First-principles data

Within r2SCAN, the potassium manganese chromium sulfide K₂MnCr₂S₆ (C2/m) is found to have a shear modulus of 29 GPa and a Young's modulus of 73 GPa.
Hf₃BN₂ (Cmcm) was studied in r²SCAN, quasi-harmonic to first order, where its mean linear thermal expansion at 300 K by r2SCAN equals 6.1 10⁻⁶/K, its mean linear thermal expansion from 300 to 1000 K by r2SCAN equals 7.22 10⁻⁶/K, its mean Grüneisen parameter at 300 K by r2SCAN equals 1.64 and its thermal pressure coefficient at 300 K by r2SCAN equals 4.47 MPa/K.
the indium telluride In₇Te (Fm-3m) was studied in r²SCAN+rVV10, where its formation energy equals -0.02 eV per atom.
Within HSE06, Cd2Ge7O16 (P-4b2) is found to have a net magnetic moment of 0.00 μB per atom.
hafnium(IV) sulfate (Pnma) was studied in HSE06, where its lattice thermal conductivity along a at 300 K by the Boltzmann equation in HSE06 equals 1.13 W/(m K), its lattice thermal conductivity along b at 300 K by the Boltzmann equation in HSE06 equals 1.57 W/(m K), its lattice thermal conductivity along c at 300 K by the Boltzmann equation in HSE06 equals 1.20 W/(m K), its free path beyond which half of the heat is carried at 300 K by the Boltzmann equation in HSE06 equals 9.1 nm, its mean lattice thermal conductivity with one isotope of each element at 300 K by the Boltzmann equation in HSE06 equals 1.31 W/(m K) and its share of the heat-carrying phonons' scattering that is by four-phonon collisions at 300 K by the Boltzmann equation in HSE06 equals 29.7 %.
Within r2SCAN, CsAsTeO6 (P312) is found to have a formation energy of -1.40 eV per atom.
intermetallic Mg₄Ag₅In (P4/mmm) was studied in linear response in r²SCAN, where its electron-phonon coupling λ equals 0.32.
AgGaO2 (Pna21) was studied in r²SCAN+rVV10, where its net magnetic moment equals 0.00 μB per atom.
Within r2SCAN, the neodymium gallium selenide Nd₂Ga₂Se (R-3m) is found to have a free path beyond which half of the heat is carried at 300 K by the Boltzmann equation in r2SCAN of 49.0 nm and a share of the heat-carrying phonons' scattering that is by four-phonon collisions at 300 K by the Boltzmann equation in r2SCAN of 6.9 %.
BaCdO2 (Pnma) was studied in Boltzmann equation in r²SCAN, where its share of the lattice thermal conductivity that is tunnelling between modes at 300 K by the Boltzmann equation in r2SCAN equals 8.92 %, its ratio of the best direction's lattice thermal conductivity to the worst's at 300 K by the Boltzmann equation in r2SCAN equals 1.15, its lattice thermal conductivity in its worst direction at 300 K by the Boltzmann equation in r2SCAN equals 3.48 W/(m K), its mean width of the phonons, as a share of their frequency, at 300 K by the Boltzmann equation in r2SCAN equals 3.84 % and its mean lattice thermal conductivity in r2SCAN at 300 K equals 3.7 W/(m K).
intermetallic Y₅Mg₄Ru₄ (I4/mmm) was studied in r2SCAN, where its volume equals 21.6 Å³ per atom.
PbFCl-type neodymium oxychloride was studied in HSE06 (remark: 4f levels left out), where its calculated least direct gap equals 6.06 eV. Experiment gives NdOCl (P4/nmm) a band gap of 4.57 eV (nanostructure).
AsPO₅ (P4₁2₁2) was studied in HSE06, where its calculated least direct gap equals 4.72 eV.
intermetallic HfZr₂Zn (Cmcm) was studied in r2SCAN, where its volume equals 20.9 Å³ per atom.
Within Boltzmann equation in r²SCAN+U, the magnesium vanadium oxide MgV₃O₇ (Pnma) (remark: without scattering by spins) is found to have a mean lattice thermal conductivity in r2SCAN+U at 300 K in grains of 20 nm of 1.81 W/(m K).
Within PBEsol, intermetallic Cu₂HfGa(10-13) surface (P6₃/mmc) is found to have a surface energy of 2.04 J/m².
TiTa5C5 (C2/m) was studied in r2SCAN, where its width of the hyperbolic range of photon energy equals 0.00 eV, its chroma C* equals 2, its lightness L* equals 75, its redness a* equals -1, its yellowness b* equals 2 and its least plasma energy over polarisations equals 3.52 eV.
Within Boltzmann equation in r²SCAN, CsNa2Be6(BO3)5 (C2) (temperature: 600) is found to have a mean width of the phonons, as a share of their frequency, at 600 K by the Boltzmann equation in r2SCAN of 10.67 %.
intermetallic La₅IrIn₂ (Pbam) was studied in r²SCAN, from the optical spectrum, where its plasma energy of the free electrons equals 2.08 eV.
Within isotropic Eliashberg theory in r²SCAN, intermetallic SmAuGa (Pnma) is found to have a superconducting temperature by isotropic Eliashberg theory in r2SCAN of 1.1 K.
The (111) surface of In2PbSe (I-42d) was studied in r²SCAN+rVV10, where its surface energy equals 0.44 J/m².
SrS3 (Aea2) was studied in r²SCAN+rVV10, where its volume equals 24.6 Å³ per atom.
Within r2SCAN, intermetallic Y₄Cu₂Cd₃ (P2/m) is found to have a volume of 23.3 Å³ per atom.
Mo₃S₃Br(01-12) surface (R-3) was studied in r2SCAN, where its work function equals 4.99 eV.
the aluminum tantalum oxide AlTa₂O₆ (P4₂/mnm) was studied in HSE06, where its calculated least direct gap equals 1.55 eV, its density equals 8.39 g/cm³ and its energy above competing phases equals 43 meV/atom.
the scandium zirconium nitride ScZr₃N (Pm-3m) (wavelength: 633, thickness: 10) was studied in PBEsol, where its least plasma energy over polarisations equals 3.73 eV, its ratio of the second-greatest to the greatest of the three principal plasma energies equals 1, its reflectance at 633 nm equals 53 %, its plasmonic quality −ε1/ε2 at 633 nm equals 0.19, its lightness L* equals 74 and its redness a* equals 4.
Within r²SCAN+rVV10, lapieite (CuNiSbS₃) is found to have a lattice thermal conductivity in its best direction at 300 K by the Boltzmann equation in r2SCAN of 3.72 W/(m K).
Within r2SCAN, CsCl-type ScCo(211) surface is found to have a work function of 3.37 eV.
Within optB86b-vdW, the lead bismuth telluride PbBi₄Te₇ (P-3m1) is found to have a density of 7.74 g/cm³ and an energy above competing phases of 1 meV/atom. Experimentally, it has a density of 7.89 g/cm³ (kochkarite, calculated from X-ray cell).
the manganese iron oxide Mn₂FeO₅ (Cmcm) was studied in r²SCAN+rVV10, where its largest atomic moment equals 3.71 μB, its magnetisation equals 0.27 T, its size of the spin polarisation at Fermi level equals 100 % and its lead of parallel spins over the best other order equals -87 meV per magnetic atom.
intermetallic LiPtPb₄ (I4/mcm) was studied in r2SCAN, where its net magnetic moment equals 0.00 μB per atom.
Within HSE06, the strontium gallium oxide Sr₅Ga₆O₁₄ (P2₁/c) is found to have a calculated least direct gap of 4.76 eV.